First-principles data

Task: estimate the r²SCAN result for aluminum arsenate [I4<sub>1</sub>md].
Answer: atomic volume 9.0 Å³/atom
Experiment gives AlAsO4 (P3121) a volume of 13.61 Å³/atom (173 K, diffraction).

Task: estimate the r²SCAN result for Pd<sub>7</sub>S<sub>8</sub> [P-4].
Answer: atomic volume 18.5 Å³/atom